Calculated properties

With optB88-vdW, we obtain for Y₂Pt₃ZnGa₄ in C222 an average DOS within approximately ±0.4 eV of the Fermi level of 0.514 states/eV per atom. With LDA, we obtain for the neutral v_C defect in KBC₄N₄ in I4₁/a (supercell of 40 atoms) a net spin magnetic moment per cell of 2 μ_B and a maximum atom-resolved spin moment of 1.941 μ_B. Calculations on TaNb₂C₂ in R3̄m with HSEsol+SOC yield an average DOS within approximately ±0.2 eV of the Fermi level of 0.269 states/eV per atom. Calculations on ordered InBiSSe₀.₅Te₁.₅ in Imm2 with r2SCAN yield an E_f of -0.17 eV per atom. Calculations on a neutral S-on-Se antisite (site 2 of 7) in Ti2Pt2SSe7 in P3m1 (36-atom cell) with HSE06+D3(BJ) (remark: doubtful: the average over energy may be far from the value at the Fermi level itself, and can even change the other way) yield an average DOS within approximately ±0.4 eV of the Fermi level of 0.175 states/eV per atom. With HSEsol, we obtain for KSmF₄ (001) in Pnma (t_film = 7.7 Å) an E_vac − E_VBM of 7.76 eV. With LDA, we obtain for ZrS₂IBr in P1̄ an effective mass of electrons of 1.96 m_0. Calculations on a neutral Ir vacancy (site 2 of 3) in Fe13Ir3 in P4/mmm (32-atom cell) with r2SCAN yield an average DOS within approximately ±0.4 eV of the Fermi level of 0.606 states/eV per atom, an electron spin polarization in an energy window around EF of -44.86 %, a net spin magnetic moment per cell of 77.04 μ_B and a maximum atom-resolved spin moment of 3.076 μ_B. Calculations on CsZnAgS2 in Cmme with DD-RSH-CAM yield a computed band-gap energy of 3.91 eV. Experiment gives it a band gap of 2.12 eV (UV-vis diffuse reflectance). Calculations on Ca₄Y₇PbO₁₆ in C2/m (two widely spaced dopants) with SevenNet-l3i5+D3(BJ) (machine-learned potential) yield a pairwise interaction energy ΔE_int (positive = repulsive) of -0.253 eV. With PET-OMat-S+D3(BJ) (machine-learned potential), we obtain for PdZnF₆ (112̄0) in R3̄ (t_film = 5.0 Å) a surface energy σ of 0.85 J/m^2. With HSE06, we obtain for the Bi_Sn defect (next to 2 Ge and 2 Sn) in ordered Sn₀.₄Ge₀.₆ in C2 (site fraction 1/12) a substitutional energy of 0.90 eV.